First-principles data

compound, space group, case, functional, remark, result, observed
In3Pt2Y3, P-62m, -, GAM, -, calculated bandgap energy 0.0 eV, -
Ge2NiSi2Zr3, Pmm2, at p = 10 GPa, BEEF-vdW, -, density of states within about 0.2 eV of the Fermi energy 0.391 states/eV per atom, -
B2 AuTi, -, at p = 7.5 GPa, CHGNet 0.3.0 (machine-learned potential), -, volume per atom 16 Å3/atom, AuTi (Pm-3m) at ambient pressure: volume = 17.23 Å³/atom (diffraction)
GaGe2Ni8, Immm, -, HSE06, -, density of states within about 0.4 eV of the Fermi energy 0.364 states/eV per atom, -
Ba2Se3Sr2Te, I4/mmm, at p = 6 GPa, HSE06, -, unit-cell parameter a 6.347 Å; length of lattice vector c 12.56 Å; density ρ 5.345 g/cm^3; ⟨d_NN⟩ 3.107 Å; minimum first-shell coordination distance d_min of Ba 3.141 Å; distance from barium to the furthest atom in its first coordination sphere 3.173 Å, -
Cr2MnSe6Si, R3, biaxially strained by -1% in the (0001) plane, HSE06, -, volume per atom 20 Å3/atom, -
BiNaO6SnSr, F-43m, -, PBEsol, doubtful, density of states within about 0.2 eV of the Fermi energy 0.271 states/eV per atom, -
AlAsPSb, I41md, -, PBEsol, -, ΔH_f -0.1 eV atom⁻¹, -
Cd3Se2Sn3Te4, Cm, constrained to the Sn3Ge3Se2Te4 lattice, HSE06, -, calculated bandgap energy 0.0 eV, -
TlCdF3, Pm-3m, -, DD-PBE0, -, energy at which optical absorption first reaches 10 per micrometre 6.894 eV; reflectance at 589 nm 5.960 %; optical constant n at 589 nm 1.646; k (589 nm) 0.000; optical constant n at 193 nm 2.018; k (193 nm) 0.000, -
Co3Pd, P-6m2, constrained to the Co3Ni lattice, PBEsol, -, density of states within about 0.2 eV of the Fermi energy 0.873 states/eV per atom; mean Fermi velocity ⟨v_F⟩ 3.377 10⁵ m/s; spin polarization ratio near the Fermi energy -57.88 %; maximum site-projected spin moment 1.613 μ_B; magnetocrystalline anisotropy energy (positive for an easy axis) 0.052 meV per atom; K_MCA (> 0 for an easy axis) 0.808 MJ/m³, -
CoMoTi3V3, Fmm2, -, r²SCAN, -, volume per atom 14 Å3/atom, -
ordered AlI0.5Br0.5, C2/m, constrained to the Ga2IBr lattice, evGW@r2SCAN, -, calculated minimum direct band gap 1.997 eV, -
RuSc6Te2, P-62m, uniaxial strain ε = -2.25% along [1-100], rSCAN, "doubtful: the cells may differ in a second way, such as a distortion that only some of them made, so their differences needn't come from the stated change", density of states within about 0.2 eV of the Fermi energy 0.882 states/eV per atom, -
Mn2Co2Al7, C2/m, -, r²SCAN, -, ΔH_f -0.3 eV atom⁻¹, -
InAlB2P4, P3m1, -3% biaxial strain in the (0001) plane, HSE06, -, calculated bandgap energy 0.0 eV, -